When Sc4CaSrO8 in #216 (+0.75% isotropic strain within the (110) plane) is calculated with HSE06 hybrid DFT, the mean atomic volume is 13.8 Å³/atom.

When AlZnNi in #131 is calculated with AM05, the mean atomic volume is 14.6 Å³/atom.

We ran HSEsol on AuCoSr4 in #123 (remark: doubtful) and found that its mean atomic volume is 38.0 Å³/atom.

We ran PET-MAD-S 1.6 (machine-learned potential) on AlBAsSb in #25 (-0.5% isotropic strain within the (001) plane) and found that its mean atomic volume is 20.5 Å³/atom.

We ran PET-OMAD-S (machine-learned potential) on Ag3CdPt6 in #6 (+1.5% isotropic strain within the (010) plane) and found that its mean atomic volume is 16.0 Å³/atom.

We ran SevenNet-0 (machine-learned potential) on barium orthogermanate in #62 and found that its mean atomic volume is 17.7 Å³/atom.

We ran SG4 on ZnPt4La in #187 and found that its mean atomic volume is 18.0 Å³/atom.

When CuMoNbTi in #216 (+1% isotropic strain within the (001) plane) is calculated with AM05, the mean atomic volume is 15.2 Å³/atom.

We ran DFT-LDA on ZnCd3Mg2S6 in #21 and found that its mean atomic volume is 22.7 Å³/atom.

When SnZnScMg in #216 is calculated with HSE06 hybrid DFT, the mean atomic volume is 20.6 Å³/atom.

We ran EAM (force field) on MoW3 in #40 and found that its mean atomic volume is 16.6 Å³/atom.

We ran GGA-PBEsol on anatase-type zirconium oxide and found that its mean atomic volume is 14.2 Å³/atom. As measured, ZrO2 (P21/c) has a volume of 11.88 Å³/atom (diffraction).

We ran GGA-PBEsol on Ni4PdW in #216 and found that its mean atomic volume is 11.7 Å³/atom.

When Cd2SnSe4 in I-42m is calculated with GGA-PBEsol, the mean atomic volume is 28.7 Å³/atom.

When Zn2MgC3N6 in #12 is calculated with PET-MAD-S 1.6 (machine-learned potential), the mean atomic volume is 10.7 Å³/atom.

We ran r2SCAN+D3(BJ) on BiSbSTeSe in Cm and found that its mean atomic volume is 29.4 Å³/atom.

When Mo6Ta2TiZr in #38 (-0.5% isotropic strain within the (001) plane) is calculated with EAM (force field), the mean atomic volume is 16.6 Å³/atom.

When magnesium cyanamide in #166 (+2.25% isotropic strain within the (0001) plane) is calculated with SevenNet-0 (machine-learned potential), the mean atomic volume is 11.6 Å³/atom.

We ran GGA-PBEsol on AuLa2LiO2Se2 in #115 and found that its mean atomic volume is 18.6 Å³/atom.

When PdNb6Ta in #139 is calculated with TM, the mean atomic volume is 17.4 Å³/atom.

We ran r2SCAN meta-GGA on Zn4BeS4Se in #160 and found that its mean atomic volume is 19.2 Å³/atom.

We ran PET-MAD-S 1.6 (machine-learned potential) on Zn2Cd2CaTe5 in #160 (+1.5% axial strain in the [0001] direction) and found that its mean atomic volume is 34.2 Å³/atom.

We ran r2SCAN meta-GGA on Li2ThGeSe2S2 in P2/m and found that its mean atomic volume is 22.5 Å³/atom.

We ran r2SCAN meta-GGA on K4Sr4AsPBi2 in #107 and found that its mean atomic volume is 41.4 Å³/atom.

When Al3CuNiIr in #99 is calculated with HSE06 hybrid DFT, the mean atomic volume is 12.7 Å³/atom.

When Ge2Sn3 in #160 (+4.5% isotropic strain within the (0001) plane) is calculated with LC-ωPBE, the mean atomic volume is 30.0 Å³/atom.

When dititanium carbide in #162 is calculated with PET-OMat-S (machine-learned potential), the mean atomic volume is 13.1 Å³/atom.

When ReBaF6 in #148 is calculated with GGA-PBEsol, the mean atomic volume is 22.7 Å³/atom.

When AlGa2NSb2 in #156 is calculated with GGA-PBEsol, the mean atomic volume is 22.7 Å³/atom.

When Ca3SrO4 in #221 (+1% isotropic strain within the (001) plane) is calculated with PET-OMat-S (machine-learned potential), the mean atomic volume is 15.3 Å³/atom.

When Mg2SeS in #129 (superlattice period 4 + 4) is calculated with PET-OMat-S (machine-learned potential), the mean atomic volume is 19.4 Å³/atom.

We ran r2SCAN+D3(BJ) on MgPt3S8 in R-3m and found that its mean atomic volume is 18.9 Å³/atom.